DFT-LDA predicts that HfTiN2 in P4/mmm has a ΔE_f of -2.2 eV atom⁻¹.
PBE+D3(BJ) gives ordered MoS1.5Se0.5 in Imm2, #44 (-1.5% biaxial strain in the (001) plane) a lattice parameter a of 3.132 Å, a unit-cell edge length b of 24.17 Å, a unit cell dimension c of 5.528 Å, a ρ of 5.826 g cm⁻³, a ⟨d_NN⟩ of 2.412 Å and a minimum distance from S to its nearest neighbors of 2.390 Å.
HSE06 hybrid DFT predicts that stannite Cu2CdSnSe4 (+3% uniaxial strain along [110], other dimensions held) has a computed direct gap E_g,dir of 0.526 eV. Experiment gives unstrained Cu2CdSnSe4 (I-42m) a band gap of 0.98 eV.
PET-OMat-S (machine-learned potential) predicts that HfTiNb2N4 in P2/m (+0.5% uniaxial strain along [001]) has an atomic volume of 11 Å3/atom.
GW (G₀W₀@PBE) predicts that marcasite-type FeSe2 in Pnnm has a computed direct gap E_g,dir of 0.942 eV.
PET-OMat-S (machine-learned potential) predicts that KBe2BO3F2 in R32, #155 (-1.6% uniaxial strain along [11-20]) has a ΔE vs. the undeformed cell of 1.984 meV atom⁻¹ and a uniaxial tensile stress (negative in compression) of -3.130 GPa.
DFT (PBEsol) predicts that CdAl2S4 in Fd-3m, #227 (on the lattice of CdAl2Se4) has a computed electronic band gap of 1.3 eV. When CdAl2S4 (I-4) is measured, the optical gap is 3.94 eV (assuming a direct transition, at 85 K, from optical transmittance and reflectance, on a single crystal).
GFN1-xTB (tight binding) predicts that Co3NiSi4 in R3, #146 (+0.75% biaxial strain in the (0001) plane) has an atomic volume of 12 Å3/atom.
GFN1-xTB (tight binding) gives 3R-WSe2 in R3m, #160 (remark: doubtful: it relaxed to a cell whose proportions differ from the given one's by over 8%) an isotropic shear modulus μ (Hill approximation) of 39.50 GPa, a modulus of elasticity (Hill average) of 95.31 GPa, a single-crystal elastic constant C11 of 183.6 GPa, a single-crystal elastic constant C12 of 25.09 GPa and a single-crystal elastic constant C13 of 13.95 GPa. In experiments on WSe2 (P63/mmc), the Young's modulus is 258.6 GPa (monolayer).
r2SCAN meta-GGA predicts that Hf2ZrO6 in Immm, #71 (at 6 GPa) has an atomic volume of 11 Å3/atom.
DFT (PBE) gives ordered Ca0.5Ba0.5SnO3 in Amm2, #38 (at 8 GPa) an atomic volume of 13 Å3/atom.
DFT (PBEsol) gives Sr2ZrNbO6 in P4/mmm a ΔE_f of -3.1 eV atom⁻¹.
r2SCAN meta-GGA gives rutile TaO2 in P4_2/mnm, #136 (remark: doubtful: it includes the strain energy of another functional's geometry) a ΔE_f of -2.8 eV atom⁻¹.
DFT (PBE) predicts that Fe5BSi2 in I4/mcm, #140 has a magnetic moment of 1.0 μB per atom.
PBE+D3(BJ) gives TaMoS2Se2 in P3m1, #156 (at 4.5 GPa) an atomic volume of 18 Å3/atom.
DFT (PBEsol) predicts that hexagonal CdS (+2% uniaxial strain along [11-20]) has a ΔE vs. the undeformed cell of 1.371 meV atom⁻¹ and a uniaxial tensile stress (negative in compression) of 0.971 GPa.
DFT (PBE) gives Cu6PtGa in P4/mmm, #123 a DOS within ~0.2 eV of E_F of 0.356 states/eV per atom.
DFT (PBEsol) predicts that ordered Hf0.25Zr0.5Ti0.25O2 in I-4, #82 (+2% uniaxial strain along [001]) has a lattice parameter a of 4.995 Å, a unit cell dimension c of 10.57 Å, a ρ of 6.763 g cm⁻³, a ⟨d_NN⟩ of 1.969 Å, a minimum distance from Hf to its nearest neighbors of 2.027 Å and a distance from Hf to its farthest first-shell neighbor of 2.027 Å.
DFT (PBE) gives TiSi in Cmmm, #65 (-1% uniaxial strain along [010]) a lattice parameter a of 3.652 Å, a unit-cell edge length b of 4.172 Å, a unit cell dimension c of 3.821 Å, a ρ of 4.332 g cm⁻³, a ⟨d_NN⟩ of 2.643 Å and a minimum distance from Si to its nearest neighbors of 2.643 Å. As measured, unstrained TiSi (FeB type, Pnma) has a density of 4.34 g/cm³.
r2SCAN meta-GGA gives LaYAl2O6 in Imm2, #44 a bulk elastic modulus of 204 GPa.
PBE+D3(BJ) predicts that Hg2AsBr in P3m1, #156 has a DOS within ~0.2 eV of E_F of 0.297 states/eV per atom and a Fermi-surface average of v_F of 6.510 10⁵ m/s.
DFT-LDA predicts that CaFCl in P4/nmm, #129 (+0.75% biaxial strain in the (001) plane) has a frequency of the lowest Γ-point optical mode (negative values denote imaginary frequencies) of 151.4 cm-1, an average ε_∞ of 3.247, a polarization-averaged long-wavelength refractive index of 1.802 and an optical anisotropy Δn (n_e − n_o) of -0.033. Experiment gives unstrained CaFCl (rorisite, P4/nmm) a refractive index of 1.635 (at 589 nm, along c).
DFT (PBE) gives HgZnSeTe in R3m (remark: doubtful) a unit cell dimension c of 21.74 Å.
rVV10 predicts that ordered W0.5Mo0.5Te2 in P-3m1, #164 has a bulk elastic modulus of 41 GPa.